Calculated properties

In the lab, PbO (P4/nmm) shows a band gap of 1.94 eV (300 K, optical absorption). Within rVV10, PbO (space group P4/nmm) is found to have a calculated band gap of 1.20 eV.
Within DFT-r2SCAN, ZrTi$_3$CrN$_5$(110) surface (space group I4mm, #107) (4.3 Å thick) is found to have a calculated band gap of 0.00 eV.
cubic dirubidium selenide(110) surface (5.7 Å thick) was studied in DFT-r2SCAN, where its calculated band gap equals 2.05 eV.
The (11-20) surface of CdSnSb2 (space group R3m) (9.3 Å film) was studied in DFT-PBE (remark: doubtful: the gap is so narrow that the bands may be crossed or inverted), where its calculated band gap equals 0.08 eV.